DFT results

crystal	symmetry	case	expt.	functional	calculated band gap [eV]
rhombohedral CrCl3	R-3	sheet, 2 layers	CrCl3 (2D monolayer of edge-sharing CrCl6 octahedra, R-3): band gap = 2.68 eV (monolayer, film, 4.3 K, scanning tunnelling spectroscopy)	r2SCAN+rVV10	2.44
monoclinic HfSSe	#12	nanosheet, 1-layer	-	HISS	1.78
trigonal Mg2SeI2	#164	-	-	HSE06+D3	3.39
triclinic Ag2Ge4As3P3	#1	-	-	r2SCAN meta-GGA	0.00